[PBEsol] rock-salt SnS (Fm-3m): GH = 33.75 GPa, Young's modulus (Voigt–Reuss–Hill average) = 85.61 GPa, C11 = 155.9 GPa, C12 = 14.37 GPa, C44 = 19.53 GPa, Voigt-Reuss-Hill Poisson ratio ν_VRH = 0.268; vs measured: SnS (Pnma): shear modulus = 23.1 GPa (at room temperature, from the speeds of sound, on a sintered polycrystal), Young's modulus = 39.6 GPa (ultrasonic pulse echo), Poisson's ratio = 0.37 (ultrasonic pulse echo)
[PBEsol] In3AlGa2N6 (P31m), +1.5% uniaxial strain along [0001]: ⟨ε⊥⟩ = -0.372 %
[PBE] trigonal Sn2MoS3Se3 (P3m1, trigonal), at 0.5 GPa: calculated electronic band gap = 0.00 eV
[PBEsol] hcp Os, at 6 GPa: density of states within about 0.2 eV of the Fermi energy = 0.559 states/eV per atom, mean carrier speed at the Fermi energy = 8.144 10⁵ m/s
[PBEsol+U] cubic TiSiO4 (F-43m, cubic): electron effective mass m* = 3.35 m0
[PBE] WSeTe, 2D form: conduction band minimum below the vacuum level = 3.36 eV
[PBE] InPS4 (I-4), -1% biaxial strain in the (001) plane: static k value = 9.1
[HSE06] orthorhombic Al3In3Sc2N8 (Cmm2, orthorhombic): calculated electronic band gap = 2.63 eV
[PBEsol] orthorhombic Ta2NS (Amm2, orthorhombic), -1.2% uniaxial strain along [010]: length of lattice vector a = 5.944 angstrom, b lattice parameter = 9.050 angstrom, cell length c = 6.106 angstrom, mass density = 12.38 g cm⁻³, mean nearest-neighbour (NN) spacing = 2.161 angstrom, minimum first-shell distance around N = 1.981 angstrom
[r2SCAN] tetragonal TiZrHf2S8 (I-4, tetragonal) (remark: doubtful): electron effective mass m* = 3.29 m0
[PBE+D3(BJ)] rhombohedral BiAuAsBr (R3m, rhombohedral), -0.8% uniaxial strain along [1-100]: volume = 27.0 Å³/atom
[GW (G₀W₀@PBE)] CdTe: calculated minimum direct energy gap = 1.505 eV; vs measured: band gap = 1.49 eV (zincblende, 298 K, direct)